First-principles data

## K3AlSb2O6 (space group P-3m1)
r²SCAN results
volume per atom: 16.1 Å³ per atom

## Rb5AuBi2 (space group R-3m)
r²SCAN+rVV10 results
volume per atom: 41.6 Å³ per atom

## TaI4Br (space group C2/c)
r²SCAN+D4 results
volume per atom: 41.5 Å³ per atom

## Hf2ZrO6 (space group Pmn21)
r²SCAN results
volume per atom: 11.2 Å³ per atom

## Ti4Ni7In4 (space group P-43m)
r²SCAN results
volume per atom: 14.7 Å³ per atom

## Ta2GaC MAX phase (space group P63/mmc)
GGA-PBE results
volume per atom: 14.4 Å³ per atom

## CoTc2O8 (space group C2/c)
r²SCAN results
volume per atom: 14.5 Å³ per atom

## LuHf2N2 (space group P-3m1)
r²SCAN results
volume per atom: 14.5 Å³ per atom

## TlAcTe2 (space group Fm-3m)
r²SCAN+rVV10 results
volume per atom: 33.1 Å³ per atom

## CuFeO(PO4) (space group C2/c)
r²SCAN+rVV10 results
volume per atom: 10.7 Å³ per atom
measured: CuFeO(PO4) (Pnma): volume = 10.77 Å³/atom (diffraction)

## Sr3MoO6 (space group R-3)
GGA-PBEsol results
volume per atom: 15.6 Å³ per atom

## In2O(PO4) (space group P-1)
r²SCAN results
volume per atom: 12.5 Å³ per atom
measured: volume = 12.28 Å³/atom (diffraction)

## NbMnZn (space group P-62m)
r²SCAN results
volume per atom: 15.4 Å³ per atom

## HfNiGa (space group P-62m)
r²SCAN results
volume per atom: 15.2 Å³ per atom

## GdPt8 (space group R-3m)
GGA-PBE results
volume per atom: 18.5 Å³ per atom

## KBaSb (space group P63/mmc)
r²SCAN results
volume per atom: 39.1 Å³ per atom